Computed values

Calculations on Ag substituting for Hg in CdHgTe2 (space group P3m1) (1 in 9) with r2SCAN yield a unit-cell parameter a of 4.622 angstrom, a cell length c of 7.591 angstrom, an avg. dopant–NN distance (4 neighbors) of 2.776 angstrom and a change in average atomic volume of -0.844 %.

With rev-vdW-DF2, we obtain for trigonal CrSe2 (space group P-3m1, No. 164) a unit-cell parameter a of 3.487 angstrom, a cell length c of 5.633 angstrom, a ρ of 5.876 g/cm3, an average nearest-neighbor distance of 2.479 angstrom and an average distance between Cr and its 6 nearest neighbours of 2.479 angstrom. When it is measured, a = 3.399, c = 5.915 Å (octahedral coordination).

Calculations on the point defect Cd_In (site 2 of 3) in orthorhombic Sr2RhPd3In4 (space group C222, No. 21) (1 out of 12) with r2SCAN yield a unit-cell parameter a of 6.457 angstrom, a b lattice parameter of 6.481 angstrom, a cell length c of 11.03 angstrom, an avg. dopant–NN distance (4 neighbors) of 2.760 angstrom and a change in average atomic volume of -0.140 %.

Calculations on the point defect Nb_Al (4-fold site) in brownmillerite Ca2Al2O5 (1 out of 8) with HSE06 yield a unit-cell parameter a of 14.77 angstrom, a b lattice parameter of 5.335 angstrom, a cell length c of 5.283 angstrom, an avg. dopant–NN distance (4 neighbors) of 1.938 angstrom and a change in average atomic volume of 2.466 %.

Calculations on the point defect Y_Ba in orthorhombic KBa4Bi3O (space group Fmmm, No. 69) (1 out of 16) with PBEsol yield a unit-cell parameter a of 12.54 angstrom, a b lattice parameter of 12.68 angstrom, a cell length c of 16.29 angstrom, a mean distance between the dopant and the closest atom of 2.072 angstrom and a change in average atomic volume of -2.048 %.

With r2SCAN, we obtain for the point defect Y_Ba (9-fold site) in tetragonal Ba3Hf2O7 (space group I4/mmm, No. 139) (1 out of 6) a unit-cell parameter a of 4.148 angstrom, a cell length c of 21.54 angstrom and a change in average atomic volume of -1.729 %.

With r2SCAN, we obtain for the point defect Cl_F (site 2 of 5) in monoclinic CsBC2F8 (space group P2_1/m, No. 11) (1 out of 16) a unit-cell parameter a of 6.046 angstrom, a b lattice parameter of 7.435 angstrom, a cell length c of 8.281 angstrom, a mean distance between the dopant and the closest atom of 1.784 angstrom and a change in average atomic volume of 4.657 %.

Calculations on trigonal ordered TiMoS2.5Se1.5 (space group P3m1, No. 156) with r2SCAN+D3(BJ) yield a unit-cell parameter a of 3.294 angstrom and a cell length c of 24.84 angstrom.

Calculations on the point defect C_O in monoclinic Ba4In2O (space group P2_1/m, No. 11) (1 out of 4) with r2SCAN yield a unit-cell parameter a of 8.470 angstrom, a b lattice parameter of 7.541 angstrom, a cell length c of 9.300 angstrom, an avg. dopant–NN distance (4 neighbors) of 2.559 angstrom and a change in average atomic volume of 0.521 %.

With r2SCAN, we obtain for the point defect Mn_Ru in hexagonal Mg2RuGa (space group P6_3/mmc, No. 194) (1 out of 8) a unit-cell parameter a of 4.334 angstrom, a cell length c of 8.735 angstrom, an avg. dopant–NN distance (3 neighbors) of 2.572 angstrom and a change in average atomic volume of 1.393 %.

Calculations on BaZnIn3 (space group I4mm) with r2SCAN yield a unit-cell parameter a of 4.796 angstrom and a cell length c of 11.94 angstrom.

Calculations on beta-Sr2SiO4 (space group P2_1/c, No. 14) with HSE06 yield a unit-cell parameter a of 5.699 angstrom, a b lattice parameter of 7.099 angstrom, a cell length c of 11.02 angstrom, a ρ of 4.501 g/cm3, an average nearest-neighbor distance of 1.870 angstrom and a lattice angle β of the conventional cell of 117.7 °. As measured, Sr2SiO4 (P21/c) has a = 5.661, b = 7.081 Å (298 K, synchrotron powder X-ray diffraction, on the paper's own axes). As measured, Sr2SiO4 (phase not stated) has a density of 4.506 g/cm³.

With PBEsol, we obtain for rhombohedral LaY2Fe9 (space group R-3m, No. 166) a unit-cell parameter a of 5.036 angstrom and a cell length c of 23.99 angstrom.

Calculations on S substituting for Te in Sr4BiTe3 (space group Pm-3m) (1 in 12) with r2SCAN yield a unit-cell parameter a of 6.700 angstrom, an avg. dopant–NN distance (6 neighbors) of 3.178 angstrom and a change in average atomic volume of -1.590 %.

With PBEsol, we obtain for the point defect Ni_Mn (next to 8 Al and 4 Mn) in rhombohedral Mn5Al8 (space group R3m, No. 160) (1 out of 10) a unit-cell parameter a of 12.47 angstrom, a cell length c of 7.601 angstrom, an avg. dopant–NN distance (12 neighbors) of 2.642 angstrom and a change in average atomic volume of -0.112 %.

With r2SCAN, we obtain for a vanadium substitutional on Ti in tetragonal Ti2WGe2 (space group P4/mbm, No. 127) (1 out of 12) a unit-cell parameter a of 6.631 angstrom, a cell length c of 3.498 angstrom, an avg. dopant–NN distance (6 neighbors) of 2.603 angstrom and a change in average atomic volume of -0.637 %.

With r2SCAN, we obtain for the point defect Cd_Zn in orthorhombic SrPtZn (space group Pnma, No. 62) (doped with 25% cadmium) a unit-cell parameter a of 7.461 angstrom, a b lattice parameter of 4.490 angstrom, a cell length c of 8.028 angstrom, an avg. dopant–NN distance (4 neighbors) of 2.817 angstrom and a change in average atomic volume of 3.045 %.

Calculations on Ni2Ag2Cu2Al9 (space group P3m1) with r2SCAN yield a unit-cell parameter a of 4.168 angstrom and a cell length c of 15.14 angstrom.

With PBEsol, we obtain for cubic MgHfFe4 (space group F-43m, No. 216) a unit-cell parameter a of 6.810 angstrom.

With r2SCAN, we obtain for cubic Sr2TiRuO6 (space group Fm-3m, No. 225) a unit-cell parameter a of 7.831 angstrom.

With r2SCAN, we obtain for Ti substituting for Ir in NbIr3 (space group Pm-3m) (1 in 24) a unit-cell parameter a of 3.906 angstrom, an avg. dopant–NN distance (12 neighbors) of 2.776 angstrom and a change in average atomic volume of 0.494 %.

Calculations on Cd3HgS2Te2 (space group P3m1) with HSE06 yield a unit-cell parameter a of 4.401 angstrom, a cell length c of 14.43 angstrom, a ρ of 5.880 g/cm3, an average nearest-neighbor distance of 2.629 angstrom and a min. internuclear distance of 2.545 angstrom.

With r2SCAN, we obtain for Sb substituting for Te (site 1 of 2) in Ag2Ga2STe3 (space group C2) (1 in 12) a unit-cell parameter a of 12.94 angstrom, a b lattice parameter of 6.305 angstrom, a cell length c of 6.133 angstrom, an avg. dopant–NN distance (4 neighbors) of 2.690 angstrom and a change in average atomic volume of -0.117 %.

With r2SCAN, we obtain for tetragonal BaCu2InS4 (space group I-42m, No. 121) a unit-cell parameter a of 6.540 angstrom and a cell length c of 8.337 angstrom.